Within r2SCAN+D3(BJ), C10H10Cl2CdN6O2 (P-1, #2) is found to have a calculated minimum vertical band gap of 2.861 eV.

Hf3SnSe7Te (P3m1) (+0.8% biaxial strain in the (0001) plane) was studied in rev-vdW-DF2 (remark: doubtful: the average over energy may be far from the value at the Fermi level itself, and can even change the other way), where its average DOS within approximately ±0.4 eV of the Fermi level equals 0.213 states/eV per atom.

Within DFT-r2SCAN, MgIn2S3 (P-3m1) is found to have a bulk elastic modulus of 68 GPa.

CoNi4Pt3 (Imm2, #44) (-1% equibiaxial strain in (100)) was studied in HISS, where its calculated bandgap equals 0.00 eV.

Ru3Co5 (Cmmm) was studied in DFT-PBEsol, where its average DOS within approximately ±0.2 eV of the Fermi level equals 1.491 states/eV per atom, its spin polarisation in the vicinity of the Fermi level equals 4.46 % and its largest on-site spin moment equals 1.125 μ_B.

CoNb2 (P-3m1, #164) (under biaxial strain of -3% in the (0001) plane, other dimensions fixed) was studied in DFT-PBEsol, where its mean nearest-neighbour (NN) spacing equals 2.617 Å, its minimum distance from Nb to its nearest neighbors equals 2.612 Å and its maximum distance from Nb to its first-shell neighbors equals 3.104 Å.

When unstrained SnO2 (rutile, P42/mnm) is measured, the band gap is 3.8 eV (powder, UV-vis-NIR diffuse reflectance). rutile tin(IV) oxide (-3% equibiaxial strain in (100)) was studied in DFT-HSE06, where its calculated bandgap equals 3.34 eV.

Within DFT-r2SCAN, Al2PbRb2Sn (P4mm, #99) (+2.25% shear deformation between [110] and [001]) is found to have an energy relative to the unstrained structure of 0.477 meV per atom and a tangential stress of 0.197 GPa.

LiRhSnTi (F-43m, #216) was studied in DFT-r2SCAN, where its V/N equals 15.4 Å³/atom.

Within BEEF-vdW, CuNi4Pt5 (P4/mmm, #123) (remark: doubtful: it includes the strain energy of another functional's geometry) is found to have a formation enthalpy of -0.06 eV/atom.

Cd2S4TeZn3 (R3m, #160) was studied in DFT-PBEsol, where its lowest zone-center optical phonon frequency (negative if imaginary) equals 20.69 cm^-1, its reflectance (589 nm) equals 24.56 %, its refractive index n (λ = 589 nm) equals 2.952, its imaginary part of the refractive index at 589 nm equals 0.184, its refractive index n (λ = 193 nm) equals 1.865 and its imaginary part of the refractive index at 193 nm equals 1.944.

MgS2Zn (P1, #1) (P1 ordering) was studied in HSEsol (remark: doubtful: it includes the strain energy of another functional's geometry), where its E − E(Cm ordering) equals 2.505 meV per atom.

Br6K2Si (I4/m, #87) was studied in DFT-r2SCAN, where its electron band mass equals 0.50 m₀.

GeTiS2Te2 (P-3m1) was studied in r2SCAN+rVV10, where its mass per unit volume equals 5.241 g cm⁻³, its mean nearest-neighbour (NN) spacing equals 2.600 Å, its unit-cell edge length a equals 3.565 Å, its c equals 12.66 Å and its mean Ti-site bond distance (CN = 6) equals 2.738 Å.

Nb2Si2V (P4/mbm, #127) was studied in DFT-r2SCAN, where its calculated bandgap equals 0.00 eV.

C14H16P2S6 (P-1, #2) (at 4 gigapascals) was studied in rVV10 (remark: doubtful: the cell isn't fully relaxed), where its V/N equals 9.9 Å³/atom.